DFT results

According to PET-MAD-S 1.6 (machine-learned potential), TaNb₃ (space group P2/m, monoclinic) has an average volume per atom of 18.2 Å³/atom.
At the PBEsol level, Ti₃Ta (space group Cmcm, orthorhombic) shows an average volume per atom of 16.9 Å³/atom.
According to PET-MAD-S 1.6 (machine-learned potential), LaIrZn (space group P-6m2) (+2.4% uniaxial strain along [1-100]) has an energy difference ΔE with respect to the unstrained lattice of -2.045 meV per atom and a σ (uniaxial, tension positive) of -1.195 GPa.
According to PBEsol, Zn₂LaAs₂ (space group P3̄m1, trigonal) has a heat of formation of -0.67 eV per atom.
According to HSE06, Ba2AgAuO4 (space group C2/m) has a calculated minimum direct band gap of 2.709 eV.
At the PBEsol+DMFT level, YCoSi (space group P4/nmm, tetragonal) shows a maximum dynamically screened moment of a d shell in the paramagnetic state of 0.208 μB, a maximum equal-time d-shell moment of 1.395 μB and a quasiparticle mass renormalisation of 1.147.
According to SCAN0, Li₂NaAuO (space group P4/mmm, tetragonal) (remark: doubtful: the k-points may have missed a band edge, or a crossing of bands) has a calculated energy gap of 2.93 eV.
At the PBEsol level, WNbC2 (space group Pmm2) shows an electronic density of states near the Fermi level (within about 0.2 eV) of 0.617 states/eV per atom and a ⟨v_F⟩ of 3.685 10⁵ m/s.
At the r2SCAN+D3(BJ) level, NaScBi₂O₆ (space group R3, rhombohedral) (-1.5% biaxial strain in the (0001) plane) shows an average volume per atom of 13.7 Å³/atom.
At the PBEsol level, thortveitite-type lutetium pyrosilicate (remark: without LO-TO splitting) shows a top zone-centre optical mode of 1080 cm⁻¹.
Experiment gives WSe2 (P63/mmc) a smallest direct gap of 1.69 eV (as the energy of the A exciton, extrapolated to 0 K, by reflectance contrast spectroscopy, on a flake 20 nm thick). At the r2SCAN+D3(BJ) level, 2H-tungsten diselenide (space group P6₃/mmc, hexagonal) (+2.25% shear strain between [1-100] and [11-20]) shows a calculated minimum direct band gap of 1.611 eV.
According to r2SCAN+D3(BJ)-ATM, In₅P₂As₃ (space group C2, monoclinic) has an electron band mass of 0.03 m_0.
At the PBEsol level, CaNiSiGe₂ (space group I4mm, tetragonal) shows a min. optical phonon freq. at Γ (imag. as negative) of 129.0 cm⁻¹, a basal-plane resistivity due to electron-phonon scattering at 300 K of 15.21 micro-ohm cm, a c-axis ρ_e-ph at 300 K of 21.92 micro-ohm cm, an EPC constant λ of 0.411 and an electron mean free path at 300 K of 9.189 nm.
At the r2SCAN level, MgZnPbSnS₄ (space group P2/m, monoclinic) shows a lattice constant a of 6.724 Å, a unit cell dimension b of 3.870 Å, a c of 6.887 Å, a crystal density of 5.332 g cm⁻³, an average nearest-neighbor distance ⟨d_NN⟩ of 2.688 Å and a conventional-cell β of 109.1 °.
At the PBEsol level, Ba3PbSn2O9 (space group P-3m1) shows a bulk modulus of 137 GPa.
At the PBEsol level, SrMg₂Hf₂O₇ (space group I4/mmm, tetragonal) (remark: doubtful: two programs disagree under PBEsol) shows a calculated minimum direct band gap of 4.080 eV.